Simulation summary

| Compound | Symmetry | System | expt. | Functional | Result |
|---|---|---|---|---|---|
| Al2Cu3Ag3 | R-3m, No. 166 | - | - | PET-OMat-S (machine-learned potential) | Voigt–Reuss–Hill shear modulus 26.34 GPa; Young's modulus E in the Hill approximation 73.16 GPa; elastic modulus C11 180.9 GPa; elastic modulus C12 82.15 GPa; elastic modulus C13 67.23 GPa; elastic modulus C33 191.2 GPa |
| ZrSSe | P3m1, No. 156 | - | - | MACE-MPA-0+D3(BJ) (machine-learned potential) | Voigt–Reuss–Hill shear modulus 22.56 GPa; Young's modulus E in the Hill approximation 55.78 GPa; elastic modulus C11 126.8 GPa; elastic modulus C12 22.84 GPa; elastic modulus C13 8.14 GPa; elastic modulus C33 39.20 GPa |
| AlIn2P2As | I-4m2, No. 119 | - | - | GFN1-xTB (tight binding) | Voigt–Reuss–Hill shear modulus 22.73 GPa; Young's modulus E in the Hill approximation 61.13 GPa; elastic modulus C11 104.0 GPa; elastic modulus C12 40.74 GPa; elastic modulus C13 55.04 GPa; elastic modulus C33 81.42 GPa |
| ZnCdSe2 | P-4m2, No. 115 | - | - | PET-MAD-S 1.6 (machine-learned potential) | Voigt–Reuss–Hill shear modulus 21.22 GPa; Young's modulus E in the Hill approximation 56.29 GPa; elastic modulus C11 86.68 GPa; elastic modulus C12 27.45 GPa; elastic modulus C13 46.08 GPa; elastic modulus C33 74.02 GPa |
| Hf2LaKO6 | P4/mmm, No. 123 | - | - | MACE-MPA-0 (machine-learned potential) | Voigt–Reuss–Hill shear modulus 89.50 GPa; Young's modulus E in the Hill approximation 228.9 GPa; elastic modulus C11 311.1 GPa; elastic modulus C12 84.90 GPa; elastic modulus C13 105.3 GPa; elastic modulus C33 342.9 GPa |
| Hg2Pb2SeTe3 | Pm, No. 6 | - | - | SevenNet-0 (machine-learned potential) | Voigt–Reuss–Hill shear modulus 7.45 GPa; Young's modulus E in the Hill approximation 20.65 GPa |
| In2PAs | P3m1 | - | - | PET-OMAD-S+D3(BJ) (machine-learned potential) | Voigt–Reuss–Hill shear modulus 26.97 GPa; Young's modulus E in the Hill approximation 70.95 GPa; elastic modulus C11 102.2 GPa; elastic modulus C12 51.01 GPa; elastic modulus C13 37.99 GPa; elastic modulus C33 118.2 GPa |
| AlGaIn2O6 | P-6m2, No. 187 | - | - | SevenNet-l3i5 (machine-learned potential) | Voigt–Reuss–Hill shear modulus 76.44 GPa; Young's modulus E in the Hill approximation 199.6 GPa; elastic modulus C11 259.5 GPa; elastic modulus C12 137.0 GPa; elastic modulus C13 119.3 GPa; elastic modulus C33 268.1 GPa |
| SnZn2GeO6 | R3, No. 146 | - | - | SevenNet-0 (machine-learned potential) | Voigt–Reuss–Hill shear modulus 29.54 GPa; Young's modulus E in the Hill approximation 83.01 GPa; elastic modulus C11 273.5 GPa; elastic modulus C12 140.4 GPa; elastic modulus C13 83.12 GPa; elastic modulus C33 191.3 GPa |
| NbAs | I41md, No. 109 | - | - | SevenNet-l3i5 (machine-learned potential) | Voigt–Reuss–Hill shear modulus 71.40 GPa; Young's modulus E in the Hill approximation 189.0 GPa; elastic modulus C11 270.0 GPa; elastic modulus C12 168.8 GPa; elastic modulus C13 138.7 GPa; elastic modulus C33 203.4 GPa |
| YAlO3 | R32 | - | - | PBE | Voigt–Reuss–Hill shear modulus 73.43 GPa; Young's modulus E in the Hill approximation 192.7 GPa; elastic modulus C11 302.5 GPa; elastic modulus C12 145.2 GPa; elastic modulus C13 111.7 GPa |
| WZrO4 | Pc, No. 7 | - | - | SevenNet-l3i5 (machine-learned potential) | Voigt–Reuss–Hill shear modulus 66.89 GPa; Young's modulus E in the Hill approximation 181.1 GPa; Poisson's ratio (Voigt–Reuss–Hill average) 0.353; v_L (polycrystal) 6.132 km s⁻¹; v_t (polycrystal) 2.919 km s⁻¹; elastic-constant Debye temperature T_D 427.6 K |
| Cu6RhIr | P-6m2, No. 187 | - | - | PET-OMAD-S (machine-learned potential) | Voigt–Reuss–Hill shear modulus 46.73 GPa; Young's modulus E in the Hill approximation 129.6 GPa; elastic modulus C11 262.2 GPa; elastic modulus C12 193.8 GPa; elastic modulus C13 120.6 GPa; elastic modulus C33 325.8 GPa |
| Fe3Pd2 | R-3m, No. 166 | - | - | MACE-MPA-0 (machine-learned potential) | Voigt–Reuss–Hill shear modulus 49.43 GPa; Young's modulus E in the Hill approximation 133.5 GPa; elastic modulus C11 243.1 GPa; elastic modulus C12 110.4 GPa; elastic modulus C13 89.76 GPa; elastic modulus C33 270.9 GPa |
| Mo5W3 | C2/m, No. 12 | - | - | PET-OMAD-S (machine-learned potential) | Voigt–Reuss–Hill shear modulus 102.9 GPa; Young's modulus E in the Hill approximation 274.2 GPa |
| NbTaLi2O6 | R-3, No. 148 | - | - | MACE-MPA-0+D3(BJ) (machine-learned potential) | Voigt–Reuss–Hill shear modulus 96.51 GPa; Young's modulus E in the Hill approximation 237.5 GPa; elastic modulus C11 275.2 GPa; elastic modulus C12 61.58 GPa; elastic modulus C13 98.94 GPa; elastic modulus C33 253.2 GPa |
| body-centered cubic Li | - | - | shear modulus = 4 GPa (298 K, Hill average of elastic constants measured by nanoindentation), Young's modulus = 11.4 GPa (β (bcc, A2)), C11 = 13.36 GPa (single crystal, 300 K), C12 = 11.28 GPa (single crystal, 300 K), C44 = 8.78 GPa (bcc, single crystal, 298 K), Poisson's ratio = 0.36 (bcc, polycrystal, derived from measured elastic moduli) | MEAM (force field) | Voigt–Reuss–Hill shear modulus 10.20 GPa; Young's modulus E in the Hill approximation 25.18 GPa; elastic modulus C11 23.29 GPa; elastic modulus C12 12.07 GPa; elastic modulus C44 15.20 GPa; Poisson's ratio (Voigt–Reuss–Hill average) 0.234 |
| AlGa2ScO6 | R-3, No. 148 | ordering with R-3 symmetry, 100% of pairs unlike | - | SevenNet-0 (machine-learned potential) | Voigt–Reuss–Hill shear modulus 77.85 GPa; Young's modulus E in the Hill approximation 206.8 GPa; largest normal-mode wavenumber at the simulation cell's Brillouin-zone center 681.4 cm⁻¹; total energy with respect to the R3-ordered phase 10.93 meV/atom |
| Cd2SSe | R3m, No. 160 | - | - | Stillinger-Weber (force field) | Voigt–Reuss–Hill shear modulus 35.93 GPa; Young's modulus E in the Hill approximation 89.13 GPa; elastic modulus C11 107.9 GPa; elastic modulus C12 33.72 GPa; elastic modulus C13 30.07 GPa; elastic modulus C33 111.6 GPa |
| TaTiCo6 | P4/mmm | - | - | PET-OMat-S (machine-learned potential) | Voigt–Reuss–Hill shear modulus 105.7 GPa; Young's modulus E in the Hill approximation 271.4 GPa; elastic modulus C11 287.0 GPa; elastic modulus C12 171.5 GPa; elastic modulus C13 170.4 GPa; elastic modulus C33 285.2 GPa |
| Ga2MnO4 | Fd-3m, No. 227 | - | - | MACE-MPA-0+D3(BJ) (machine-learned potential) | Voigt–Reuss–Hill shear modulus 56.23 GPa; Young's modulus E in the Hill approximation 151.9 GPa; Poisson's ratio (Voigt–Reuss–Hill average) 0.350; v_L (polycrystal) 6.657 km s⁻¹; v_t (polycrystal) 3.193 km s⁻¹; elastic-constant Debye temperature T_D 479.0 K |
| InScYN3 | P3m1, No. 156 | - | - | PBEsol | Voigt–Reuss–Hill shear modulus 106.1 GPa; Young's modulus E in the Hill approximation 267.3 GPa; elastic modulus C11 355.4 GPa; elastic modulus C12 112.8 GPa; elastic modulus C13 97.79 GPa |
| Ga4PAs2Sb | Pmm2, No. 25 | - | - | PBEsol | Voigt–Reuss–Hill shear modulus 41.66 GPa; Young's modulus E in the Hill approximation 103.7 GPa; Poisson's ratio (Voigt–Reuss–Hill average) 0.244; Vickers hardness predicted by an empirical model 6.291 GPa; v_L (polycrystal) 4.876 km s⁻¹ |
| Lu2YLaO6 | P-3m1, No. 164 | - | - | MACE-MPA-0 (machine-learned potential) | Voigt–Reuss–Hill shear modulus 58.73 GPa; Young's modulus E in the Hill approximation 154.4 GPa; elastic modulus C11 231.4 GPa; elastic modulus C12 128.1 GPa; elastic modulus C13 84.52 GPa; elastic modulus C33 205.3 GPa |
| Li2O | Fm-3m, No. 225 | - | Young's modulus = 140 GPa (ceramic), C11 = 202 GPa (300 K, inelastic neutron scattering), C12 = 25 GPa, C44 = 59 GPa (300 K, inelastic neutron scattering) | PET-OMAD-S (machine-learned potential) | Voigt–Reuss–Hill shear modulus 69.70 GPa; Young's modulus E in the Hill approximation 161.7 GPa; elastic modulus C11 205.2 GPa; elastic modulus C12 16.42 GPa; elastic modulus C44 56.81 GPa; Poisson's ratio (Voigt–Reuss–Hill average) 0.160 |
| Cd3BN3 | P4/mmm | - | - | SevenNet-0 (machine-learned potential) | Voigt–Reuss–Hill shear modulus 26.64 GPa; Young's modulus E in the Hill approximation 73.46 GPa; elastic modulus C11 171.7 GPa; elastic modulus C12 67.94 GPa; elastic modulus C13 65.70 GPa; elastic modulus C33 166.4 GPa |
| V3Al3N8 | Pm, No. 6 | - | - | SevenNet-l3i5 (machine-learned potential) | Voigt–Reuss–Hill shear modulus 38.99 GPa; Young's modulus E in the Hill approximation 104.2 GPa; Poisson's ratio (Voigt–Reuss–Hill average) 0.336; v_L (polycrystal) 6.893 km s⁻¹; v_t (polycrystal) 3.428 km s⁻¹; elastic-constant Debye temperature T_D 495.3 K |
| ScLaP | I4/mmm, No. 139 | - | - | PET-OMAD-S (machine-learned potential) | Voigt–Reuss–Hill shear modulus 40.43 GPa; Young's modulus E in the Hill approximation 102.6 GPa; elastic modulus C11 168.6 GPa; elastic modulus C12 -4.24 GPa; elastic modulus C13 52.03 GPa; elastic modulus C33 129.3 GPa |
| GaInN2 | P3m1, No. 156 | - | - | LDA | Voigt–Reuss–Hill shear modulus 71.07 GPa; Young's modulus E in the Hill approximation 185.4 GPa; elastic modulus C11 252.0 GPa; elastic modulus C12 110.4 GPa; elastic modulus C13 95.42 GPa |
| fluorite-type SnO2 | - | - | SnO2 (P42/mnm): shear modulus = 101.7 GPa, Young's modulus = 263 GPa (298 K), Poisson's ratio = 0.29 (single crystal, Voigt-Reuss-Hill average of ultrasonic elastic constants) | SevenNet-l3i5 (machine-learned potential) | Voigt–Reuss–Hill shear modulus 43.34 GPa; Young's modulus E in the Hill approximation 120.7 GPa; elastic modulus C11 448.6 GPa; elastic modulus C12 54.91 GPa; elastic modulus C44 3.54 GPa; Poisson's ratio (Voigt–Reuss–Hill average) 0.392 |
| NbHf2TiO8 | P2, No. 3 | - | - | MACE-MPA-0 (machine-learned potential) | Voigt–Reuss–Hill shear modulus 38.02 GPa; Young's modulus E in the Hill approximation 105.1 GPa; Poisson's ratio (Voigt–Reuss–Hill average) 0.383; v_L (polycrystal) 5.578 km s⁻¹; v_t (polycrystal) 2.433 km s⁻¹; elastic-constant Debye temperature T_D 343.7 K |
| MoHfN | Pmn21, No. 31 | - | - | PET-OMAD-S (machine-learned potential) | Voigt–Reuss–Hill shear modulus 112.2 GPa; Young's modulus E in the Hill approximation 289.9 GPa |